With r2SCAN+U, we obtain for PbFe2F6 (lead iron fluoride) (Fddd) a mass per unit volume of 5.27 g/cm^3 and a signed distance to the hull of all other phases (positive above) of 48 meV per atom.

Calculations on potassium tetraperoxotantalate(V) (I-42m) with G0W0 from r2SCAN, before the exciton yield a calculated QP gap E_g (G₀W₀, no e–h interaction) of 6.83 eV.

With HSE, we obtain for CaIn2AsP (P-3m1) a calculated smallest direct gap of 0.95 eV.

With r2SCAN linear response, mean field, we obtain for Ca2CrOsO6 (calcium chromium osmium oxide) (P21/c) (transition: Curie) a T_C^MFA (linear response) of 541 K.

With r2SCAN+U, we obtain for ZnMn2MoO6 (zinc manganese molybdenum oxide) (R3) a mass per unit volume of 5.43 g/cm^3.

With r2SCAN+U fit to orders, we obtain for KPdCrF6 (potassium palladium chromium fluoride) (P4/nmm) a spin-wave bandwidth from exchange constants fitted to magnetic orderings of 67 meV, a Curie-Weiss temperature from energy mapping of 131 K and a spin stiffness D (fit to magnetic orderings) of 74 meV Å².

With r²SCAN, we obtain for Ra2GaTaO6 (Fm-3m) a frequency of the most intense infrared-active mode of 169 1/cm, an IR intensity of the strongest mode of 6332 km/mol per formula unit, a volume-normalized sum of all IR mode intensities of 81.09 km/mol per Å³, a strength of the most intense infrared absorption line normalised to the summed strength of all lines of 57 % and an ω_max(Γ) without LO-TO splitting of 741 1/cm.

Calculations on InPaF6 (indium protactinium fluoride) (I4) with HSE yield a calculated smallest direct gap of 2.46 eV.

Calculations on ZrReSi (zirconium rhenium silicide) (P-62m) with r²SCAN yield a net magnetization of 0.00 μB per atom.

Experiment gives GaCd2AgS4 (Pmn21) a volume of 23.30 Å³/atom (293 K, diffraction). With r²SCAN, we obtain for wurtz-stannite GaCd2AgS4 a cell volume per atom of 23.5 Å³ per atom.

Calculations on CdTl2SiS4 (I-42m) with HSE yield a calculated VBM–CBM gap of 1.61 eV.

Calculations on Ba2Cr2V3O9 (barium chromium vanadium oxide) (P4/mmm) with GGA-PBE yield a B_0 of 158 GPa.